Calculated properties

Sc$_{2}$Ti$_{6}$As$_{3}$P [Amm2, No. 38] was studied in r2SCAN, where its formation energy equals -1.05 eV per atom. Within LDA, a B-for-Ge substitution ($\mathrm{B_{Ge}}$) in thortveitite-type In$_{2}$Ge$_{2}$O$_{7}$ [C2/m, No. 12] (1/6 substitution) (remark: doubtful: it includes the strain energy of another functional's geometry) is found to have a substitution energy of 0.13 eV. Hf4C2SbAs [P-6m2] was studied in PBEsol, where its volume equals 16.2 Å³ per atom. A (10$\bar{1}$0)-cut slab of La$_{2}$Ir (approximately 11 Å thick) was studied in r2SCAN, where its work function equals 2.49 eV. Ta substituting for Pd in Pd [Fm-3m] (1.85% Ta) was studied in HSE06, where its density of states within about 0.4 eV of the Fermi level equals 1.220 states/eV per atom. Within MACE-MPA-0 (machine-learned potential), a Se-for-Sb substitution ($\mathrm{Se_{Sb}}$) (next to 4 Ga) in GaAlAsSb [P3m1, No. 156] (1/9 substitution) is found to have a substitution energy of -0.53 eV. Within HSE06, the LiScSi$_{2}$O$_{6}$ clinopyroxene (001) surface [C2/c, No. 15] (slab thickness = 5.0 Å) is found to have a mean distance to the nearest neighbour of 1.657 Å, a distance between the film's outermost nuclei of 4.730 Å and a shortest distance between two atoms of 1.564 Å. Within HISS+SOC, Ag$_{2}$Se [Pnma, No. 62] is found to have a computed smallest direct gap of 0.532 eV. When Ag2Se (P212121) is measured, the band gap is 0.2 eV (polycrystal). Within HSE06, a P-for-Se substitution ($\mathrm{P_{Se}}$) in Zr$_{3}$Zn$_{4}$Se [I4/mcm, No. 140] (1/4 substitution) is found to have a substitution energy of -0.41 eV. The (101) surface of NiCu4 [I4/mmm] (9.9 Å film) was studied in PBEsol, where its computed band gap equals 0.00 eV. Experiment gives bulk Cu0.8Ni0.2 (alloy) a band gap of 0 eV (metallic, no gap). Within MACE-MPA-0 (machine-learned potential), Sr$_{3}$RuSb$_{2}$O$_{6}$ [P$\bar{3}$m1, No. 164] is found to have a formation energy of -1.76 eV per atom. Within rMS-RPBEl, the (001) surface of TaSn [P213] (13.5 Å film) (remark: doubtful: it includes the strain energy of another functional's geometry) is found to have a surface energy of 1.43 J/m². MnNiSeS$_{3}$ [Cm, No. 8] was studied in GAM, where its net magnetic moment equals 0.44 μB per atom. Within r2SCAN, RhNi$_{3}$Al$_{4}$ [P4/mmm, No. 123] is found to have a volume of 12.1 Å³ per atom. Within HSEsol, the IrIn$_{3}$ (100) surface [Pnma, No. 62] (slab thickness = 7.5 Å) is found to have a density of states within about 0.4 eV of the Fermi level of 0.373 states/eV per atom. Within PBEsol, CdSnAsSb [R3m, No. 160] (remark: without LO-TO splitting) is found to have a highest zone-center phonon frequency of 220 cm⁻¹. A neutral Ta-site vacancy ($\mathrm{V_{Ta}}$) in CaTaGe [P4/nmm, No. 129] (24-site supercell, all Δμ = 0 relative to the elemental phases) was studied in HSE06 (remark: doubtful: it includes the strain energy of another functional's geometry), where its formation energy equals 2.95 eV. A Cd-for-Ga substitution ($\mathrm{Cd_{Ga}}$) in TaPt$_{9}$Ga$_{2}$ [P4/mmm, No. 123] (1/8 substitution) was studied in PBEsol, where its density of states within about 0.4 eV of the Fermi level equals 0.436 states/eV per atom. An Ag-for-Zn substitution ($\mathrm{Ag_{Zn}}$) (next to 4 Mn and 8 Zn) in MnAuZn$_{6}$ [P4/mmm, No. 123] (dopant: Ag, 8.33%) was studied in PBEsol, where its density of states within about 0.4 eV of the Fermi level equals 0.344 states/eV per atom, its spin polarisation near the Fermi level equals -23.23 %, its net spin moment of the cell equals 6.266 μB and its largest spin moment on one atom equals 3.167 μB. Within PBEsol+D3(BJ), AgScO2 [C2/m] is found to have a volume of 13.2 Å³ per atom. Within r2SCAN, InGaAl2N4 [Amm2] is found to have a lattice constant a of 3.218 Å, a lattice constant b of 6.457 Å and a lattice constant c of 9.133 Å. Within LDA, a neutral Zr-site vacancy ($\mathrm{V_{Zr}}$) (3-fold site) in Zr$_{4}$InN$_{3}$ [P6$_{3}$/mmc, No. 194] (calculated in a cell of 48 atoms) is found to have a density of states within about 0.4 eV of the Fermi level of 0.333 states/eV per atom. Within HISS, the Tl$_{2}$Cu$_{2}$GeTe$_{4}$ (110) surface [Fmm2, No. 42] (slab thickness = 4.1 Å) is found to have a computed band gap of 1.34 eV. The (110) surface of TiSnS4 [Imma] (7.5 Å film) was studied in r2SCAN, where its ionization potential equals 6.39 eV. the La$_{5}$IrGa$_{2}$ (010) surface [Pbam, No. 55] (slab thickness = 12.1 Å) was studied in HSE12s, where its computed band gap equals 0.00 eV. Within r2SCAN, a neutral Co-site vacancy ($\mathrm{V_{Co}}$) (site 2 of 4) in Ti$_{3}$TaCo$_{8}$ [R3m, No. 160] (calculated in a cell of 36 atoms) (remark: doubtful) is found to have a mean outward shift of the defect site's first shell of neighbours of -0.085 Å and a largest shift of a host atom of 0.104 Å. Within r2SCAN, Pb substituting for Sn in Li2Sn2Se3 [P-1] (1 in 10) is found to have a mean distance from the doped site to its 5 nearest neighbours of 3.046 Å. Within MACE-MPA-0 (machine-learned potential), Ru$_{4}$NiAl$_{5}$ [P4/mmm, No. 123] is found to have a formation energy of -0.68 eV per atom. Nb13Pd3 [Amm2] was studied in TM, where its density of states within about 0.4 eV of the Fermi level equals 0.911 states/eV per atom. Within r2SCAN, the CuIn (10$\bar{1}$0) surface [P6/mmm, No. 191] (slab thickness = 10.7 Å) is found to have a computed band gap of 0.00 eV. the FeCo$_{4}$Ni$_{8}$ (001) surface [C2/m, No. 12] (slab thickness = 10.1 Å) was studied in HSE06, where its computed band gap equals 0.00 eV. A W-for-Mg substitution ($\mathrm{W_{Mg}}$) (6-fold site) in Mg$_{3}$Nb$_{6}$O$_{11}$ [P$\bar{3}$m1, No. 164] (1/6 substitution) was studied in LDA, where its net spin moment of the cell equals 2.04 μB and its largest spin moment on one atom equals 1.113 μB.